Compound  Symmetry  Case  Theory  Remark  Result  measured
CrRb₃O₈  #121  -  DFT (r2SCAN)  -  largest spin moment on one atom 1.313 μB  -
NdRbS₂  #166  -  DFT (PBEsol)  -  largest spin moment on one atom 2.890 μB  -
MnCO3  P2/c  spins parallel  DFT (LDA)  -  largest spin moment on one atom 4.099 μB  MnCO3 (calcite, R-3c): ordered moment 5 μB (for Mn)
NiErAs  #216  -  hybrid DFT (HSE06)  -  largest spin moment on one atom 3.009 μB  -
CuMoO4  Cmcm  -  hybrid DFT (HSE06)  -  largest spin moment on one atom 0.770 μB  -
MnSbS₂Br  #12  (001)-plane biaxial strain: -3%, cell clamped out of plane  r2SCAN+rVV10  -  largest spin moment on one atom 4.453 μB  -
PdMnP  #59  up-up-down-down spin configuration  DFT (r2SCAN)  -  largest spin moment on one atom 2.233 μB  -
NiCoSc₂O₆  #14  -  DFT (r2SCAN)  -  largest spin moment on one atom 0.899 μB  -
H₄MnO₂Cl₂  #12  -  DFT (PBEsol)  not the ground state  largest spin moment on one atom 4.456 μB  -
AgFeO2  P63/mmc  spins parallel  DFT (r2SCAN)  -  largest spin moment on one atom 3.840 μB  -
U₂KTe₆  #71  +0.75% strain applied along the [001] axis  hybrid DFT (HSE06)  -  largest spin moment on one atom 2.048 μB  -
MnBAsO  #26  at 3 GPa  DFT (PBEsol)  -  largest spin moment on one atom 3.302 μB  -
CsTiSe2  C2/c  -1% biaxial strain in the (100) plane  WC  -  largest spin moment on one atom 1.035 μB  -
FeRb₂F₅  #123  -  DFT (r2SCAN)  -  largest spin moment on one atom 4.219 μB  FeRb2F5 (Pnma): ordered moment 3.4 μB (for Fe, extrapolated to low temperature, non-collinear, neutron diffraction)
Cs2CuMnI5Cl  Fmm2  spins 120° spiral  DFT (LDA)  -  largest spin moment on one atom 3.745 μB; energy relative to the parallel start 3.308 meV per Mn atom  -
Cu₃CrLa₂P₄  #115  -  rMGGAC  -  largest spin moment on one atom 0.193 μB  -
C₁₀H₂₄N₂NiO₆  #5  at 4 GPa  rVV10  -  largest spin moment on one atom 1.586 μB  -
Cs2MnF6  P-3m1  -1% biaxial strain in the (0001) plane  DFT (LDA)  -  largest spin moment on one atom 2.630 μB; energy relative to the unstrained cell 1.005 meV/atom; mean in-plane stress, positive in tension -0.713 GPa  -
TlFe₂Se₂  #139  -  hybrid DFT (HSE06)  -  largest spin moment on one atom 3.186 μB  -
C8H20AsLiO4  C2/c  at 9 GPa  mTASK  -  largest spin moment on one atom 0.845 μB  -
CoAgI₄  #5  -  SOGGA11  -  largest spin moment on one atom 2.274 μB  -
Cr₂BaO₄  #74  -  DFT (r2SCAN)  not the ground state  largest spin moment on one atom 2.870 μB  -
SrRuFeO6  P-31c  -3% biaxial strain in the (0001) plane  mBEEF  -  largest spin moment on one atom 2.399 μB  -
MnCaBaO₄  #42  -  DFT (LDA)  -  largest spin moment on one atom 2.508 μB  -
MoNa₂OCl₅  #107  -  hybrid DFT (HSE06)  -  largest spin moment on one atom 0.920 μB  -
CuAl2GeO6  P-3m1  -  HSE06+D3(BJ)  -  largest spin moment on one atom 0.784 μB  -
Cr₂HgO₄  #141  (100)-plane biaxial strain: -3%, cell clamped out of plane  DFT (PBEsol)  -  largest spin moment on one atom 2.267 μB; energy relative to the unstrained cell 25.91 meV/atom; mean in-plane stress, positive in tension -12.79 GPa  Cr2HgO4 (Fd-3m): ordered moment 1.74 μB (for Cr, assuming a single magnetic phase, at a low temperature, by neutron diffraction, on a polycrystal)
V₂Al₂BaO₈  #147  same cell size and shape as BaAl₂Zr₂O₈  DFT (PBEsol)  -  largest spin moment on one atom 0.926 μB  -
CuAcF₆  #166  -  PBEsol+SOC  not the ground state  largest spin moment on one atom 1.078 μB; largest orbital moment on one atom, in size 0.090 μB  -
MnScCl₅  #15  up-up-down-down spin configuration  hybrid DFT (HSE06)  -  largest spin moment on one atom 4.286 μB; energy relative to the parallel start -1.034 meV per Mn atom  -
Cr2Br7Cl  Cm  on the lattice of Mo2Br7Cl  PBE0-1/3  -  largest spin moment on one atom 2.940 μB  -
SmNaSe₂  #166  -  hybrid DFT (HSE06)  -  largest spin moment on one atom 5.171 μB  -